[r2SCAN] KZn2(BO3)Cl2 [R32], (0001) surface: ionization potential = 6.9 eV
[r2SCAN+rVV10] GaZnAgTe₃ [#122], temperature: 300: lattice thermal conductivity along the c axis at 300 K (BTE, r2SCAN) = 1.98 W/mK
[HSE06] GaY₃Te₂ [#71]: formation energy per atom = -1.3 eV/atom
[HSE06+D3] CS₁₄ [#166]: cell volume per atom = 25 Å³ per atom; vs expt.: volume = 25.30 Å³/atom (diffraction)
[r2SCAN] PtPuP [#194]: computed bandgap = 0.0 eV
[r2SCAN] Y2MgN [Cmcm], no spin: mass density = 4.23 g/cc, cohesive energy per atom = 4.65 eV/atom, DOS at E_F = 0.591 per eV per atom
[Boltzmann equation in r2SCAN] In₂GeTe [#122]: r2SCAN BTE coherent share of κ_lat at 300 K = 2.00 %, lattice thermal conductivity anisotropy ratio κ_max/κ_min at 300 K (BTE, r2SCAN) = 1.11, smallest eigenvalue of the κ_L tensor at 300 K (r2SCAN-BTE) = 5.15 W/mK, ⟨Γ/ω⟩ (phonon BTE, r2SCAN, 300 K) = 1.00 %, orientation-averaged phonon thermal conductivity at 300 K from r²SCAN Boltzmann transport calculations = 5.51 W/mK
[r2SCAN] Cd₉Rh₄Nd₁₁ [#65] (remark: 4f moments left out; the magnetic order is undecided): magnetic moment per atom = 0.0 Bohr magnetons per atom
[HSE06] ZnCdMg₂S₄ [#121]: computed direct band gap = 3.50 eV
[r2SCAN] Zn₂Si₂SbAs₃ [#5]: computed bandgap = 1.0 eV
[r2SCAN] (10-10) InCu₃ surface [#194]: work function Φ = 4.3 eV
[r2SCAN] Hf₂Si (dihafnium silicide) [#140], (112) face: surface energy = 2.4 J m⁻²
[HSE06+D3] beta-gallium selenide [#194]: formation energy per atom = -0.7 eV/atom; vs expt.: GaSe (phase not stated): formation enthalpy = -35 kcal/mol, or -0.759 eV/atom (298 K, combustion calorimetry)
[r2SCAN] Ta₃Ca₂Li₂O₁₀ [#139]: mass density = 6.48 g/cc, formation energy ΔE_cp relative to the most competing phases = 58 meV per atom, cohesive energy per atom = 6.54 eV/atom, DOS at E_F = 0.15 per eV per atom
[r2SCAN] (11-23) ordered Ta₁.₅Nb₁.₅Sn surface [#155]: surface energy = 2.1 J m⁻²
[ensemble Monte Carlo (on r2SCAN's valleys corrected by HSE06)] ordered Mg₀.₅Hg₀.₅Se [#31]: maximum of the electron velocity–field curve = 1.70 10⁷ cm/s, electric field to reach 90% of the maximum electron drift velocity = 26 kV/cm, Monte Carlo electron mobility along the field = 650 cm²/Vs, average electron transit velocity for the first 50 nm traveled in a 100 kV/cm field = 3.09 10⁷ cm/s